DFT results

GeSe2 (space group I-42d), (110) surface, slab thickness = 12.8 Å | HSE06 | theoretical E_g: 2.38 eV [experiment: bulk GeSe2 (amorphous): optical gap = 2.2 eV (optical absorption)]
CGe3Si2 (space group P3m1) | PBE+D3 | theoretical E_g: 0.00 eV
InN, (110) film, about 8 Å thick | HSE06 | theoretical E_g: 0.00 eV
BrO3Rb (space group R3m), (11-20) surface, slab thickness = 12.3 Å | PBE0@PBE | theoretical E_g: 6.44 eV
Cs2AgGaCl6 (space group P-3m1) | HSE06 | theoretical E_g: 3.83 eV
Ag4O4W (space group I4/mmm), (001) surface, slab thickness = 9.7 Å | r2SCAN | theoretical E_g: 1.69 eV
HfLi2N2 (space group P-3m1) | PBE0@PBE | theoretical E_g: 3.69 eV
Sb4Se3Te3 (space group P-1) | HSE06 (remark: doubtful: the step to a band edge, which was taken from another method's bands, may not hold here) | theoretical E_g: 0.00 eV [experiment: Sb2Se1.5Te1.5 (alloy): optical gap = 0.09 eV (optical properties)]
PbSnTe2 (space group R-3m), (11-20) surface, slab thickness = 6.8 Å | HSE06 (remark: doubtful: the step to a band edge, which was taken from another method's bands, may not hold here) | theoretical E_g: 0.00 eV
LaNbO4Pb2S2 (space group Pmm2) | PBE | theoretical E_g: 1.46 eV
low quartz (O2Si), (10-10) surface, slab thickness = 10.0 Å | PW91 | theoretical E_g: 3.95 eV [experiment: bulk O2Si (α-quartz, P3121): band gap = 8.9 eV]
Mg3Zn5Te8 (space group Cm) | HSE06@PBE | theoretical E_g: 2.16 eV
BiGeSbSe4 (space group R3m), free-standing 2D crystal, layer count 2 | HSE06 (remark: doubtful: the step to a band edge, which was taken from another method's bands, may not hold here) | theoretical E_g: 0.00 eV
Cu3Sn (space group P6_3/mmc), (0001) surface, slab thickness = 8.4 Å | BLYP | theoretical E_g: 0.00 eV [experiment: bulk Cu3Sn (Cmcm): band gap = 0 eV (metallic, no gap)]
GeTe, (10-10) film, about 7 Å thick, with Se for the outermost Te | PBE | theoretical E_g: 0.16 eV
Ru, (0001)-cut slab, about 11 Å thick, with platinum in place of the outermost ruthenium | LDA (VWN) | theoretical E_g: 0.00 eV
P4Sr3 (space group Fdd2), (010) surface, slab thickness = 12.9 Å | HSE06@PBE | theoretical E_g: 1.58 eV
AuORb (space group I4/mmm), (110) surface, slab thickness = 14.0 Å | HSE06@PBE (remark: doubtful: the step to a band edge, which was taken from another method's bands, may not hold here) | theoretical E_g: 2.87 eV
Bi2Te3 (space group R-3m), free-standing 2D crystal, 1 layer thick | HSE06@PBE | theoretical E_g: 1.59 eV [experiment: Bi2Te3 (rhombohedral tetradymite, R-3m): band gap = 0.14 eV (film, 10 layers, 300 K, ARPES)]
Ge2SeSnTe2 (space group Cm), (010) surface, slab thickness = 4.2 Å | PBEsol | theoretical E_g: 0.50 eV
La2GaAlO6 (space group I4/m), (100) surface, 10.8 Å film | HSE06@PBE | theoretical E_g: 4.98 eV
Al2InB3N6 (space group Cm) | PBEsol | theoretical E_g: 2.21 eV
ordered Hf0.5Ti0.5S2 (space group P2/m), free-standing 2D crystal, layer count 2 | HSE03 | theoretical E_g: 1.01 eV
Ca, (110)-cut slab, roughly 14 angstroms thick | PBEsol | theoretical E_g: 0.00 eV
Al2Ga2O8Si (space group Cm) | mBJ | theoretical E_g: 5.19 eV
wurtzite InSb (space group P6_3mc), (11-20) surface, slab thickness = 6.9 Å | r2SCAN | theoretical E_g: 0.94 eV [experiment: bulk InSb (ZnS type, F-43m): band gap = 0.17 eV (298 K)]
t-Te, (0001) surface, slab thickness = 6.0 Å | HSE06 | theoretical E_g: 0.85 eV [experiment: bulk Te (hexagonal, P3121): band gap = 0.33 eV]
monoclinic HNaO | AM05 (remark: doubtful) | theoretical E_g: 2.96 eV
ilmenite-type LiNbO3 (space group R-3), (11-20) surface, 5.2 Å film | HSE06@PBE | theoretical E_g: 5.65 eV [experiment: bulk LiNbO3 (R3c): band gap = 3.76 eV (powder, diffuse reflectance)]
GeO6Si2 (space group C2) | HSE06 | theoretical E_g: 6.70 eV
NiZnAl2 (space group P21/m), (100) surface, 6.2 Å film | PBE | theoretical E_g: 0.00 eV
MnPdTe2 (space group P-3m1) | PW91 | theoretical E_g: 0.00 eV